crystal, space group, system, functional, remark, electron band mass [m0], expt.
BePdF6, R-3, under biaxial strain of -3.6% in the (0001) plane, DFT-PBE, doubtful, 3.10, -
chromium oxybromide, -, "nanosheet, biaxially strained in plane by +1.5%", optB86b-vdW, -, 0.92, -
AlB2N3, Imm2, under +2.25% shear between [010] and [001], PBE+D3(BJ), -, 0.41, -
SiGe, Cm, under biaxial strain of +1% in the (001) plane, GFN1-xTB (tight binding), doubtful: the gap is so narrow that the bands may be inverted, 0.28, -
Ga2Al2Sb3As, C2, -, PBE+D3, -, 0.03, -
SrPbTiSnO6, Pmm2, +3% biaxial strain in the (001) plane, DFT (LDA), doubtful, 0.73, -
KScZr2O6, P4/mmm, -, optB88-vdW, doubtful, 0.85, -
bismuth phosphate, Cmcm, -, DFT-PBEsol, -, 0.53, -
tantalum pentoxide, Pbam, under biaxial strain of -1.2% in the (010) plane, DFT-PBE, -, 0.73, -
Ga2Al3As5, R3m, "ε_biax = -4.5% in the (10-10) plane, all other strains zero", DFT-PBE, -, 0.33, -
wurtzite zinc selenide, P63mc, under biaxial strain of +0.75% in the (0001) plane, DFT (LDA), -, 0.08, unstrained ZnSe (F-43m): electron mass = 0.13 m_e
W2Se3S, Cm, "ε_biax = +3% in the (100) plane, all other strains zero", r2SCAN+rVV10, doubtful, 0.44, -
Ge3Hf3N8, P-6, -, DFT (LDA), -, 0.34, -
AsI3, R-3, -1.6% uniaxial strain along [1-100], r2SCAN+D3(BJ), doubtful, 0.75, -
H2InCrO4, Pm, -, DFT-PBE, doubtful, 1.74, -
CdSnGe2O7, C2, "ε_biax = -2.4% in the (001) plane, all other strains zero", DFT (r2SCAN), -, 0.29, -
BaCaHf2O6, I-42m, using the SrCaHf2O6 cell parameters, DFT (r2SCAN), -, 1.10, -
Ga2Al2P3As, Pm, -, rSCAN, -, 0.37, -
WCr3O12, Pm, -, rVV10, -, 1.83, -
Ga3Al3As2Sb4, Cm, -, MS2, -, 0.15, -
H2CdSiO4, Pm, -, DFT-PBE, -, 0.33, -
Bi3AsO7, P-1, -, DFT (LDA), -, 0.91, -
InAl5As6, P3m1, -, DFT-PBEsol, -, 0.32, -
Mg3HgSTe3, Pmm2, under uniaxial strain of +0.5% in the [100] direction, DFT-PBEsol, -, 0.15, -
La5YO9, Cm, under biaxial strain of -3.6% in the (010) plane, DFT-PBEsol, -, 1.26, -
chalcopyrite magnesium silicon phosphide, I-42d, under uniaxial strain of -0.8% in the [001] direction, DFT-PBE, -, 0.36, -
ScGa2AlO6, R3, -, DFT-PBE, -, 0.36, -
CdIn2Se2Te2, C2, under uniaxial strain of +1.5% in the [100] direction, DFT (LDA), -, 0.08, -
tausonite (strontium titanate), -, -, revPBE, -, 0.58, "electron mass = 1.8 mₑ (roughly, a density-of-states mass, at light doping, below 9 K, from the electronic specific heat, on Nb-doped single crystals)"
Mg4As2Te, P-6m2, -, PBEsol+SOC, -, 0.11, -
In3Ga3Al2P8, P3m1, -, DFT-PBE, -, 0.12, -
In2ScLaO6, P-6m2, -, DFT-PBE, -, 0.24, -